| crystal | symmetry | system | observed | functional | remark | result |
|---|---|---|---|---|---|---|
| Mg6SeS2Te3 | P31m | +1% biaxial strain in the (0001) plane | - | DFT-HSE06 | - | calculated smallest direct gap 2.494 eV; hole mass (harmonic mean over directions) 0.494 m_e; energy relative to the unstrained cell 1.309 meV/atom; mean in-plane stress, positive in tension 0.740 GPa |
| rhombohedral CdSn3S3Se | No. 160 | - | - | DFT-HSE06 | - | calculated smallest direct gap 0.396 eV |
| C6F8O4 | P-1 | -1.5% uniaxial strain along [100] | - | B3PW91 | - | calculated smallest direct gap 4.929 eV |
| trigonal SnGe4Si7 | No. 156 | +1.5% biaxial strain in the (0001) plane | - | B1WC | - | calculated smallest direct gap 0.711 eV |
| α-cesium lead tribromide | - | -3% uniaxial strain along [001] | - | DFT-PBEsol | - | calculated smallest direct gap 1.219 eV |
| trigonal Ca2TeF2 | No. 164 | -1.5% biaxial strain in the (11-20) plane | - | DFT-r2SCAN | - | calculated smallest direct gap 1.928 eV |
| δ-vanadium oxyphosphate | - | - | - | PBEsol+U | - | calculated smallest direct gap 2.218 eV |
| Rb3KIn4Sb4H4 | R3m | - | - | DFT-HSE06 | - | calculated smallest direct gap 1.393 eV |
| monoclinic tetrathiafulvalene (C6H4S4) | - | at 4 GPa | - | rVV10 | - | calculated smallest direct gap 0.889 eV |
| Ta3NbO10 | P1 | +1.5% uniaxial strain along [100] | - | evGW0@r²SCAN | - | calculated smallest direct gap 4.857 eV |
| tetragonal Ca2GaNbO6 | No. 87 | - | - | DFT-HSE06 | - | calculated smallest direct gap 5.350 eV |
| tetragonal Ga2Al4P3Sb3 | No. 115 | -3.6% biaxial strain in the (001) plane, other dimensions held | - | TASK | - | calculated smallest direct gap 1.343 eV |
| tetragonal YNbS4 | No. 88 | - | - | DFT-HSE06 | - | calculated smallest direct gap 1.733 eV |
| F | R-3m | at 2 GPa | - | HSE06+D3 | doubtful: two programs disagree under rVV10 | calculated smallest direct gap 5.753 eV; hole mass (harmonic mean over directions) 3.847 m_e |
| orthorhombic CH2ClI | No. 33 | at 2 GPa | - | PBEsol+D3(BJ) | - | calculated smallest direct gap 3.121 eV |
| rhombohedral CsLaIn2Cl6 | No. 146 | - | - | WC | - | calculated smallest direct gap 3.103 eV |
| SnBrI | Pnma | +1.5% biaxial strain in the (001) plane, other dimensions held | - | evGW0@PBEsol | - | calculated smallest direct gap 3.453 eV |
| monoclinic Pb3Sn2CdTe6 | No. 12 | - | - | DFT-HSE06 | - | calculated smallest direct gap 0.933 eV |
| Ta2O5 | Cmmm | +3.6% shear strain between [001] and [100] | unstrained Ta2O5 (Amm2): band gap = 4.0 eV (powder, diffuse reflectance) | DFT-PBEsol | - | calculated smallest direct gap 2.690 eV |
| triclinic C4H15B11Br6Pb | No. 2 | - | - | DD-RSH-CAM | - | calculated smallest direct gap 6.523 eV |
| tetragonal Na2La2NCl5 | No. 139 | - | - | rev-vdW-DF2 | doubtful: the gap is so narrow that the bands may be crossed or inverted | calculated smallest direct gap 0.022 eV |
| cotunnite-type cadmium(II) fluoride | - | +3% biaxial strain in the (010) plane, other dimensions held | unstrained CdF2 (Fm-3m): smallest direct gap = 8.4 eV | BLYP | - | calculated smallest direct gap 2.866 eV |
| monoclinic Ge5Se3Te2 | No. 12 | at 1.5 GPa | - | DFT-HSE06 | - | calculated smallest direct gap 0.412 eV |
| tetragonal Sr3AsClBr2 | No. 123 | +1% biaxial strain in the (001) plane, other dimensions held | - | TASK | - | calculated smallest direct gap 2.902 eV |